DFT results

Calculations on trigonal Sm$_2$ScN$_3$ (P$\bar{3}$m1) with GGA-PBE yield a cell volume per atom of 15 Å3/atom.

Calculations on tetragonal TlCdF$_3$ (I4/mcm) with r²SCAN+rVV10 yield a cell volume per atom of 17 Å3/atom.

With GGA-PBE, we obtain for triclinic RuSi$_2$BP$_5$ (P1) a cell volume per atom of 15 Å3/atom.

Calculations on tetragonal Cs$_4$TlIn$_2$ (I4/m) (nonmagnetic calculation) with GGA-PBE yield a cell volume per atom of 61 Å3/atom.

Measurements on Sr2Mn2O5 (Pbam) find a volume of 12.58 Å³/atom (diffraction). With r²SCAN+U, we obtain for orthorhombic Sr$_2$Mn$_2$O$_5$ (Amm2) a cell volume per atom of 14 Å3/atom.

When LiCrSi2O6 (C2/c) is measured, the volume is 10.15 Å³/atom (335 K, diffraction). Calculations on LiCrSi$_2$O$_6$ pyroxene (C2/c) with r²SCAN+U yield a cell volume per atom of 10 Å3/atom.

Calculations on orthorhombic Ag$_2$MnTeO$_6$ (Imm2) with GGA-PBE yield a cell volume per atom of 13 Å3/atom.

With GGA-PBEsol, we obtain for trigonal W$_2$Mo$_2$TcN$_3$ (P3m1) a cell volume per atom of 11 Å3/atom.

Calculations on monoclinic SrCaMnAlO$_5$ (Cm) with r²SCAN+U+rVV10 yield a cell volume per atom of 12 Å3/atom.

With r²SCAN, we obtain for rhombohedral Ni$_5$Ga$_4$ (R$\bar{3}$) (nonmagnetic calculation) a cell volume per atom of 12 Å3/atom.

Calculations on hexagonal LaMgRh$_3$Si (P$\bar{6}$m2) with r²SCAN yield a cell volume per atom of 17 Å3/atom.

With r²SCAN, we obtain for YScCl3 (C2/m) a cell volume per atom of 26 Å3/atom.